First-principles data

Experimentally, unstrained MnN (theta-MnN, tetragonally distorted NaCl type, I4/mmm) has an ordered moment of 3.3 μB (for Mn, 300 K, neutron powder diffraction).
Task: estimate the LDA result for MnN (manganese mononitride) (I4/mmm) (+1% (001) biaxial strain).
Answer: electronic density of states near the Fermi level (within about 0.4 eV) 0.736 states/eV per atom, maximum local spin moment 2.415 Bohr magnetons, magneto-crystalline anisotropy energy per atom (positive values indicate an easy axis) 0.036 meV per atom, E_MCA/V (easy axis positive) 0.712 MJ/m³, orbital magnetic moment of the most magnetic element -0.001 Bohr magnetons and strain energy per atom 2.434 meV per atom